Computed values

In the lab, Co2FeGa (Fm-3m) shows a volume of 11.80 Å³/atom (diffraction). Within r2SCAN, Co2FeGa in Fm-3m is found to have an average volume per atom of 11 Å³/atom.

Within r2SCAN, Na4GeO4 in P-1, triclinic is found to have a K0 of 60 GPa.

Within r2SCAN, TaNiAs in Pnma, orthorhombic is found to have a ratio of the second-largest to the largest principal plasma energy of 0.94, an α_sol (flat surface) of 46 %, a visible light transmittance of a film 10 nm thick of 25 %, a plasmonic quality factor −ε1/ε2 at 633 nm of 0.00, a reflectance R at λ = 633 nm of 49 % and an absolute reflectance anisotropy between polarizations at 633 nm of 5 points.

Ta4Mo in I4/mmm, tetragonal was studied in r2SCAN, where its K0 equals 215 GPa.

In3S4 in Fd-3m, cubic was studied in anisotropic Eliashberg theory in PBEsol, where its superconducting critical temperature Tc (anisotropic Migdal–Eliashberg) equals 10.1 K.

Within r2SCAN, the (2 0 -1) face of SnNbO4 in Cm, monoclinic (remark: may be polar) is found to have a surface energy σ of 0.8 J/m2.

Ta2Te3 in C2/m, monoclinic was studied in vdW-DF-cx, where its crystallographic density Dx equals 9.65 g/cc, its E_hull (compound itself excluded from the hull) equals -10 meV/atom and its electronic density of states at the Fermi level N(EF) equals 0.47 per eV per atom.

Within Boltzmann equation in r2SCAN, Mg2Cd3TeS4 in I-4m2, tetragonal is found to have a fractional contribution of intermode tunnelling to κph at T = 300 K from the phonon Boltzmann equation in r2SCAN of 2.29 %, a κL anisotropy (max/min) at 300 K from the r²SCAN phonon BTE of 2.56, a smallest principal value of the lattice thermal conductivity tensor at 300 K from the Boltzmann transport equation with r²SCAN of 2.15 W/(m·K), a mean fractional phonon linewidth at T = 300 K from r²SCAN Boltzmann transport calculations of 1.78 %, a Tr(κL)/3 at 300 K from DFT (r2SCAN) and the Boltzmann transport equation of 4.38 W/(m·K) and an isotropically averaged lattice contribution to the thermal conductivity for a crystallite size of 20 nm at 300 K (DFT, r2SCAN) of 1.67 W/(m·K).